Calculations on Mn2CrSiS6 [R3] with HISS yield a net moment of 1.20 μB/atom.
Calculations on ZnIr2Ti2 [P4/mbm] with MACE-MPA-0 (machine-learned potential) yield a shear modulus (Hill average) of 30.18 GPa, a Young's modulus (Hill average) of 84.25 GPa, an elastic constant C11 of 149.6 GPa, an elastic constant C12 of 143.8 GPa, an elastic constant C13 of 92.71 GPa and an elastic constant C33 of 265.3 GPa.
With AM05, we obtain for Sc2SSe2 [C2/m] a volume of 22.5 Å³/atom.
Calculations on IrBa2O4 [I4/mmm] (-1% biaxial strain parallel to (001)) with r2SCAN+SOC yield a density of states within about 0.2 eV of the Fermi level of 0.419 states/eV per atom, an energy relative to the unstrained cell of 2.899 meV/atom and a mean in-plane stress, positive in tension of -3.144 GPa.
With TM, we obtain for manganese(II) selenide [P63/mmc] (remark: not the ground state) a volume of 18.5 Å³/atom. Experimentally, MnSe (P63mc) has a volume of 24.70 Å³/atom (diffraction).
Calculations on Pd2Ta2GeSi [Pmc21] with MACE-MPA-0 (machine-learned potential) yield a bulk modulus of 206 GPa.
Calculations on ScYN2 [C2] (+1% biaxial strain parallel to (010)) with r²SCAN yield a calculated smallest direct gap of 1.058 eV.
With DFT-LDA, we obtain for CdPbSe2 [P3m1] (under 6 GPa) a mean electron mass of 0.72 m_e.
With r²SCAN, we obtain for GaNb8 [I4/mmm] a density of 8.473 g/cm³, a mean distance to the nearest neighbour of 2.818 Å, a lattice constant a of 9.712 Å, a lattice constant c of 3.378 Å and a mean distance from the Ga site to its 8 nearest neighbours of 2.813 Å.
Calculations on wurtzite mercuric telluride (lattice fixed to that of CdTe) with DFT-LDA yield a calculated band gap of 0.00 eV. When unstrained HgTe (zincblende, F-43m) is measured, the band gap is 0.0 eV (298 K, zero-gap, direct).
With HSE, we obtain for TaYMgBaO6 [F-43m] (lattice fixed to that of BaMgLaTaO6) a calculated band gap of 4.48 eV.
Calculations on Sn3Rh2RuU3 [P-6] (+1% biaxial strain parallel to (0001)) with GGA-PBEsol yield a lattice constant a of 7.301 Å, a lattice constant c of 3.941 Å, a density of 12.57 g/cm³, a mean distance to the nearest neighbour of 2.789 Å, a shortest distance from U to its first shell of neighbours of 2.915 Å and a longest distance from U to its first shell of neighbours of 3.323 Å.
Calculations on zinc silicate [I-42d] (uniaxial strain ε = -1% along [001]) with GGA-PBEsol yield an energy relative to the unstrained cell of 0.308 meV/atom and a uniaxial stress, positive in tension of -0.796 GPa.
With HSE, we obtain for GaIr2W [P4/mmm] (remark: doubtful: it includes the strain energy of another functional's geometry) an energy of formation of -0.49 eV/atom.
Calculations on IrLi2NaH6 [P-3m1] with DSH yield a calculated smallest direct gap of 6.196 eV.
With AM05, we obtain for Zr3GaN [Cmcm] (+2% uniaxial strain along [001]) a density of states within about 0.2 eV of the Fermi level of 0.593 states/eV per atom.
Calculations on C3H12AlN [R3m] (under 3 GPa) with rVV10 yield a volume of 7.9 Å³/atom.
With r²SCAN, we obtain for Nb2Ti [Cmcm] (+1% biaxial strain parallel to (100)) a longest distance from Ti to its first shell of neighbours of 3.303 Å and a strain normal to the (100) plane of -1.173 %.
With r2SCAN+SOC, we obtain for MgLi3Ir8Ge4 [I4/mmm] an energy of formation of -0.24 eV/atom.
With GW (G0W0@PBE), we obtain for Ca3Ga2O6 [I4/mmm] (remark: doubtful: the differences between the cells may be largely numerical noise or rounding) a calculated band gap of 3.11 eV.
With HSE, we obtain for CsPbSiO3F [P-6m2] a volume of 20.5 Å³/atom.
With DFT-LDA, we obtain for PtAl [P4/mmm] a density of states within about 0.2 eV of the Fermi level of 0.326 states/eV per atom and a mean Fermi velocity of 10.28 10⁵ m/s.
With BEEF-vdW, we obtain for carbon dioxide phase III a volume of 16.0 Å³/atom. Experimentally, CO2 (Pa-3) has a volume of 14.82 Å³/atom (150 K, diffraction).
Calculations on dimorphite (tetraarsenic trisulfide) [Pnma] (under 1 GPa) with r2SCAN+D3(BJ) yield a volume of 24.6 Å³/atom. Measurements on As4S3 (Pnma) at ambient pressure find a volume of 26.08 Å³/atom (diffraction).